In3P2As (C2221, #20) by PBE+D3(BJ) -> volume 26.8 Å³/atom
HfScN2 (P4/mmm, #123) by DFT-LDA -> volume 10.9 Å³/atom
WSiC2 (P3m1) by GGA-PBE -> volume 11.8 Å³/atom
ReSTe (F-43m, #216) by GGA-PBEsol -> volume 21.0 Å³/atom; vs measured: volume 21.19 Å³/atom (diffraction)
orthorhombic iron ditelluride by DFT-LDA -> volume 20.0 Å³/atom; vs measured: volume 21.44 Å³/atom (diffraction)
NbTiCN (I-4m2, #119) by GGA-PBEsol -> volume 10.2 Å³/atom
Ni2PI (Cm) by SevenNet-0 (machine-learned potential) -> volume 17.7 Å³/atom
Ru2FePb (Fm-3m, #225) by PET-OMat-S (machine-learned potential) -> volume 15.9 Å³/atom
CdHg2Te3 (Imm2) by Stillinger-Weber (force field) -> volume 33.8 Å³/atom
CrFeAs (P4/nmm, #129) by MACE-MPA-0 (machine-learned potential) -> volume 13.1 Å³/atom
PdNi4 (R-3m, #166) by GGA-PBEsol -> volume 11.4 Å³/atom
Ta2S5 (C2/m, #12) by PBE+D3(BJ) -> volume 20.1 Å³/atom
FeNiB2 (Amm2, #38) by CHGNet 0.3.0 (machine-learned potential) -> volume 8.0 Å³/atom
PdNiSi2 (Pmn21, #31) by PET-OMat-S (machine-learned potential) -> volume 13.6 Å³/atom
M'-yttrium tantalate by GGA-PBE -> volume 12.6 Å³/atom; vs measured: volume 12.25 Å³/atom (diffraction)
SrNb3O6 (R3m, #160) by GGA-PBEsol -> volume 11.8 Å³/atom
C14 SrMg2 by PET-MAD-S 1.6 (machine-learned potential) -> volume 32.2 Å³/atom; vs measured: volume 31.40 Å³/atom (diffraction)
Nb3Mn8Al (P3m1, #156) by SevenNet-0 (machine-learned potential) -> volume 13.0 Å³/atom
Ti6V3WSi6 (P312, #149) by GGA-PBE -> volume 14.7 Å³/atom
In2GaP2As (P3m1, #156) by SevenNet-0 (machine-learned potential) -> volume 25.5 Å³/atom
rock-salt cadmium sulphide by DFT-LDA -> volume 19.0 Å³/atom; vs measured: CdS (F-43m): volume 24.81 Å³/atom (diffraction)
HfMoO5 (Pm, #6) by GGA-PBEsol -> volume 13.4 Å³/atom
HfSnS4 (P2/m) by DFT-LDA -> volume 21.3 Å³/atom
GeS2 (P42/nmc) by PBE+D3(BJ) -> volume 21.9 Å³/atom; vs measured: GeS2 (I-42d): volume 22.88 Å³/atom (diffraction)
praseodymium (Pr) (Fm-3m, #225) by CHGNet 0.3.0 (machine-learned potential) -> volume 36.6 Å³/atom; vs measured: Pr (P63/mmc): volume 34.56 Å³/atom (diffraction)
hcp aluminum (P63/mmc, #194) by GGA-PBEsol -> volume 16.4 Å³/atom; vs measured: Al (Fm-3m): volume 16.41 Å³/atom (diffraction)
ordered Zr0.5Ti0.5Si (Pmc21, #26) by PET-OMAD-S (machine-learned potential) -> volume 16.0 Å³/atom
Cs3BrI2 (P4/mmm, #123) by GGA-PBEsol -> volume 43.3 Å³/atom
hcp Ni (P63/mmc) by GGA-PBEsol -> volume 10.4 Å³/atom; vs measured: Ni (Fm-3m): volume 10.94 Å³/atom (diffraction)
CsSrBrCl2 (P4mm, #99) by GGA-PBEsol -> volume 37.7 Å³/atom
ordered Mg0.75Cd0.25O (Pm-3m, #221) by r2SCAN meta-GGA -> volume 10.6 Å³/atom
Th3ScAs4 (Pm-3m) by SCAN -> volume 25.8 Å³/atom